GGA-PBEsol run on Ni₉LaMg₂ in #166, +1% biaxial (0001) strain at constant perpendicular cell length finished: calculated E_gap = 0.00 eV
MACE-MPA-0 (machine-learned potential) run on SnFe₂Si in #187 finished: enthalpy of formation = -0.05 eV atom⁻¹
GGA-PBEsol run on B2PSb in R3m (remark: doubtful: the gap is so narrow that the bands may be inverted) finished: mh* (harmonic average over directions) = 0.254 m_0
GGA-PBEsol run on Hf2TiGeO8 in Cm, +1% biaxial strain in the (001) plane finished: calculated E_gap = 3.03 eV
LDA+SOC run on TiSSe, sheet, +1.2% uniaxial strain in its plane, at right angles to a shortest lattice vector finished: calculated E_gap = 0.00 eV
r²SCAN run on Mo₄N₃ in #139, at 4 GPa finished: lattice parameter along the a axis = 4.253 Å, c-axis lattice parameter = 8.413 Å, D_calc = 9.292 g/cm3, ⟨dNN⟩ = 2.115 Å, mean distance between the Mo site and its first-shell neighbors = 2.140 Å
GGA-PBEsol run on Fe₄AsP in #99 finished: calculated E_gap = 0.00 eV
r²SCAN run on L12 Pb₃La in #221, (001) in-plane biaxial strain of +1% (remark: doubtful) finished: Fermi velocity averaged over the Fermi surface = 5.376 10⁵ m/s
GGA-PBEsol run on full-Heusler Co₂FeSi finished: D_calc = 7.767 g/cm3, ⟨dNN⟩ = 2.411 Å, lattice parameter along the a axis = 5.567 Å, ⟨d⟩ from the Si site to its 8 NNs = 2.411 Å [experiment: a = 5.64 Å (298 K)]
MACE-MPA-0 (machine-learned potential) run on Al₂CuNi in #123, (001) in-plane biaxial strain of +1% finished: volume per atom = 12.5 Å³/atom
DFT-LDA run on GeSi5N8 in I-4 finished: volume per atom = 9.7 Å³/atom
GGA-PBEsol run on Ga₃InN₄ in #8 finished: volume per atom = 12.4 Å³/atom
WC run on In₃PdNi₂ in #65, at 12 GPa finished: average DOS within approximately ±0.2 eV of the Fermi level = 0.457 states/eV per atom
AM05 run on YNbO4 in P-4m2 finished: volume per atom = 11.4 Å³/atom [experiment: YNbO4 (C2/c): volume 12.36 Å³/atom (diffraction)]
GGA-PBE run on 14H-SiC, (0001) in-plane biaxial strain of +2% finished: calculated minimum direct band gap = 2.888 eV [experiment: unstrained SiC (cubic, F-43m): smallest direct gap 6.0 eV (300 K)]
r²SCAN+rVV10 run on zinc-blende BP in #216 finished: volume per atom = 11.6 Å³/atom [experiment: volume 11.68 Å³/atom (diffraction)]